DFT results

Li2 O6 Te1 Zr1 (R3, no. 146)
functional: GGA-PBE
unit-cell parameter a: 5.223 angstrom
c: 14.02 angstrom
calculated density: 4.942 g/cc
avg. NN distance r_NN: 1.972 angstrom
measured: a = 5.172, c = 13.847 Å (diffraction)

Hf1 N3 Ti1 Zr1 (P3m1, no. 156)
functional: GGA-PBEsol
unit-cell parameter a: 3.138 angstrom
c: 7.632 angstrom
calculated density: 9.176 g/cc
avg. NN distance r_NN: 2.190 angstrom